First-principles data

Calculations on AuAg2Zn [I4/mmm] with hybrid DFT (HSE06) yield a density of electronic states g(E) within roughly 0.2 eV on either side of the Fermi level of 0.235 states/eV per atom and a mean magnitude of the group velocity on the Fermi surface of 14.86 10⁵ m/s.

With DFT (PBEsol), we obtain for VRuCoSi3 [R3m] a density of electronic states g(E) within roughly 0.2 eV on either side of the Fermi level of 0.717 states/eV per atom, a GH of 51.38 GPa, a modulus of elasticity (Hill average) of 141.4 GPa, an elastic stiffness c11 of 252.4 GPa, an elastic stiffness c12 of 172.1 GPa and an elastic stiffness c13 of 140.6 GPa.

Calculations on Ir2AuZn3 [P4/mmm] with MS0 yield a density of electronic states g(E) within roughly 0.2 eV on either side of the Fermi level of 0.291 states/eV per atom.

Calculations on Sn2AsSe [R-3m] with DFT (r2SCAN) yield a density of electronic states g(E) within roughly 0.2 eV on either side of the Fermi level of 0.510 states/eV per atom and a mean magnitude of the group velocity on the Fermi surface of 6.989 10⁵ m/s.

Calculations on Rh2Sn3Pb [Fmm2] (at 12 GPa) with DFT (LDA) yield a density of electronic states g(E) within roughly 0.2 eV on either side of the Fermi level of 0.380 states/eV per atom.

Calculations on Hf2W3CN4 [P3m1] with AM05 yield a density of electronic states g(E) within roughly 0.2 eV on either side of the Fermi level of 0.357 states/eV per atom.

Calculations on CaMg2Pt2 [I4/mmm] (on the lattice of CaMg2Au2) with DFT (LDA) yield a density of electronic states g(E) within roughly 0.2 eV on either side of the Fermi level of 0.362 states/eV per atom.

Calculations on SrPd4Ag [F-43m] with hybrid DFT (HSE06) yield a density of electronic states g(E) within roughly 0.2 eV on either side of the Fermi level of 0.453 states/eV per atom.

Calculations on BaRuAs [P4/nmm] with WC (remark: doubtful: it relaxed to a cell whose proportions differ from the given one's by over 8%) yield a density of electronic states g(E) within roughly 0.2 eV on either side of the Fermi level of 0.779 states/eV per atom.

Calculations on W3MoAl2C2 [P3m1] (on the lattice of Nb3MoAl2C2) with HSE03 yield a density of electronic states g(E) within roughly 0.2 eV on either side of the Fermi level of 0.541 states/eV per atom.

Calculations on Mo [Im-3m] (-0.8% biaxial strain in the (110) plane) with r2SCAN+D3(BJ) yield a density of electronic states g(E) within roughly 0.2 eV on either side of the Fermi level of 0.568 states/eV per atom, a mean magnitude of the group velocity on the Fermi surface of 8.445 10⁵ m/s, a direction-averaged Drude plasma frequency of 8.907 eV, a directionally averaged resistivity–mean free path product of 6.037 10⁻¹⁶ Ω m², a strain energy per atom of 3.068 meV/atom and an average in-plane stress (σxx + σyy)/2 (tensile > 0) of -4.075 GPa. In the lab, Mo (Im-3m) shows a product of resistivity and mean free path of 6.2 10⁻¹⁶ Ω m² (film, 295 K, by Fuchs' model, Fuchs-Sondheimer fit of resistivity against thickness). In the lab, unstrained Mo (Im-3m) shows a plasma energy of 7.2 eV (295 K, Drude fit).

With TASK, we obtain for Ga4AlAs2Bi3 [Imm2] a density of electronic states g(E) within roughly 0.2 eV on either side of the Fermi level of 0.009 states/eV per atom.

Calculations on MgTiGa2 [P4/mmm] (on the lattice of MgZrGa2) with MS2 yield a density of electronic states g(E) within roughly 0.2 eV on either side of the Fermi level of 0.422 states/eV per atom and a mean magnitude of the group velocity on the Fermi surface of 5.081 10⁵ m/s.

With WC, we obtain for MnPt2Ga [Fm-3m] a density of electronic states g(E) within roughly 0.2 eV on either side of the Fermi level of 0.520 states/eV per atom, a mean magnitude of the group velocity on the Fermi surface of 6.103 10⁵ m/s, a spin polarization near EF of -17.40 % and a largest atomic spin magnetic moment of 3.676 Bohr magnetons.

With r2SCAN+SOC, we obtain for BeCuAgGeTe4 [I-4] a density of electronic states g(E) within roughly 0.2 eV on either side of the Fermi level of 0.143 states/eV per atom.

Calculations on RuW3CN3 [P-6m2] (on the lattice of NbW3CN3) with HSE12 yield a density of electronic states g(E) within roughly 0.2 eV on either side of the Fermi level of 0.414 states/eV per atom.

Calculations on GaAlNAs [R3m] with DFT (r2SCAN) yield a density of electronic states g(E) within roughly 0.2 eV on either side of the Fermi level of 0.100 states/eV per atom.

Calculations on Zr2TaC2 [C2/c] (on the lattice of Ti2TaC2) with hybrid DFT (HSE06) yield a density of electronic states g(E) within roughly 0.2 eV on either side of the Fermi level of 0.302 states/eV per atom.

Calculations on B2 YZn (at 0.5 GPa) with DFT (PBEsol) yield a density of electronic states g(E) within roughly 0.2 eV on either side of the Fermi level of 1.161 states/eV per atom, a mean magnitude of the group velocity on the Fermi surface of 2.844 10⁵ m/s, a GH of 34.82 GPa, a modulus of elasticity (Hill average) of 89.17 GPa, an elastic stiffness c11 of 96.77 GPa and an elastic stiffness c12 of 53.17 GPa. In experiments on YZn (Pm-3m) at ambient pressure, the C11 is 94 GPa and the C12 is 46.5 GPa (single crystal, single-crystal measurement).

Calculations on L10 FePt (+2% uniaxial strain along [100]) with DFT (PBEsol) yield a density of electronic states g(E) within roughly 0.2 eV on either side of the Fermi level of 0.666 states/eV per atom, a mean magnitude of the group velocity on the Fermi surface of 4.980 10⁵ m/s, a spin polarization near EF of -38.11 %, a largest atomic spin magnetic moment of 2.922 Bohr magnetons, a strain energy per atom of 5.772 meV/atom and a tension-positive uniaxial stress of 6.043 GPa. When FePt (P4/mmm) is measured, the ordered moment is 2.8 μB (for Fe, by neutron diffraction, on a bulk sample).

Calculations on CaYPdAg [F-43m] with DFT (r2SCAN) yield a density of electronic states g(E) within roughly 0.2 eV on either side of the Fermi level of 0.601 states/eV per atom, a mean magnitude of the group velocity on the Fermi surface of 6.698 10⁵ m/s, a direction-averaged Drude plasma frequency of 5.832 eV and a directionally averaged resistivity–mean free path product of 10.36 10⁻¹⁶ Ω m².

Calculations on TiW3 [P4/nmm] with DFT (r2SCAN) yield a density of electronic states g(E) within roughly 0.2 eV on either side of the Fermi level of 0.919 states/eV per atom.

With hybrid DFT (HSE06), we obtain for Pd3CuSn2 [P4/mmm] a density of electronic states g(E) within roughly 0.2 eV on either side of the Fermi level of 0.353 states/eV per atom.

Calculations on NbPd2 [Immm] (-3% biaxial strain in the (100) plane) with DFT (r2SCAN) yield a density of electronic states g(E) within roughly 0.2 eV on either side of the Fermi level of 0.578 states/eV per atom, a mean magnitude of the group velocity on the Fermi surface of 5.112 10⁵ m/s, a strain energy per atom of 28.89 meV/atom and an average in-plane stress (σxx + σyy)/2 (tensile > 0) of -9.421 GPa.

With r2SCAN+rVV10, we obtain for MnAlO3 [R-3] (remark: not the ground state) a density of electronic states g(E) within roughly 0.2 eV on either side of the Fermi level of 0.563 states/eV per atom, a spin polarization near EF of 100 % and a largest atomic spin magnetic moment of 3.576 Bohr magnetons.

Calculations on ZrPd2In [Fm-3m] with hybrid DFT (HSE06) yield a density of electronic states g(E) within roughly 0.2 eV on either side of the Fermi level of 0.517 states/eV per atom and a mean magnitude of the group velocity on the Fermi surface of 5.392 10⁵ m/s.

Calculations on NbMoN [Pmn21] with BEEF-vdW yield a density of electronic states g(E) within roughly 0.2 eV on either side of the Fermi level of 0.705 states/eV per atom.

Calculations on CrTiCN [R3m] (at 7.5 GPa) with DFT (PBEsol) yield a density of electronic states g(E) within roughly 0.2 eV on either side of the Fermi level of 0.706 states/eV per atom, a mean magnitude of the group velocity on the Fermi surface of 2.173 10⁵ m/s, a spin polarization near EF of 40.65 % and a largest atomic spin magnetic moment of 0.817 Bohr magnetons.

With DFT (LDA), we obtain for Sc2SbAs [R-3m] a density of electronic states g(E) within roughly 0.2 eV on either side of the Fermi level of 0.197 states/eV per atom and a mean magnitude of the group velocity on the Fermi surface of 6.744 10⁵ m/s.

Calculations on CoNiAgIr [Pmm2] (+1% uniaxial strain along [010]) with vdW-DF-cx yield a density of electronic states g(E) within roughly 0.2 eV on either side of the Fermi level of 1.420 states/eV per atom, a mean magnitude of the group velocity on the Fermi surface of 2.005 10⁵ m/s, a spin polarization near EF of -44.91 % and a largest atomic spin magnetic moment of 1.637 Bohr magnetons.

Calculations on LaYPtZn [Amm2] with HSEsol yield a density of electronic states g(E) within roughly 0.2 eV on either side of the Fermi level of 0.718 states/eV per atom and a mean magnitude of the group velocity on the Fermi surface of 3.472 10⁵ m/s.

With MGGAC, we obtain for SrMoAsO6 [P312] a density of electronic states g(E) within roughly 0.2 eV on either side of the Fermi level of 0.299 states/eV per atom.